crystal, symmetry, theory, remark, result, measured
Fe₂Co₂Sr₅O₁₁, #71, r²SCAN+U, -, average volume per atom 13.3 A^3/atom, -
VTlCs₂F₆, #225, DFT-r2SCAN, the magnetic order is undecided, total magnetic moment per atom 0.20 μB/atom, -
FeAlO(PO4), C2/m, DFT-r2SCAN, -, maximum atomic magnetic moment μ_max 3.29 Bohr magnetons; magnetization 0.00 T; energy advantage of parallel spin alignment over the best alternative arrangement -24 meV per magnetic atom, -
CeRbTe₂, #166, DFT-PBE, -, average volume per atom 41.0 A^3/atom, volume 39.57 Å³/atom (diffraction)
BaMn2F8, P-1, r²SCAN+rVV10, the magnetic order is undecided, maximum atomic magnetic moment μ_max 3.17 Bohr magnetons; magnetization 0.59 T; energy advantage of parallel spin alignment over the best alternative arrangement 0.0 meV per magnetic atom, -
Ag₃K₃As₂, #166, r²SCAN+rVV10, -, total magnetic moment per atom 0.00 μB/atom, -
UOS, P4/nmm, r²SCAN+rVV10, -, mass per unit volume 9.61 g cm⁻³, density 9.6 g/cm³ (X-ray)
α-chromium, -, DFT-PBE, -, mass per unit volume 7.34 g cm⁻³; formation energy with respect to competing phases 0 meV atom⁻¹; cohesive energy per atom 4.12 eV/atom; N(EF) 0.31 per eV per atom, "density 7.2 g/cm³ (bcc), cohesive energy 4.12 eV per atom (sublimation energy)"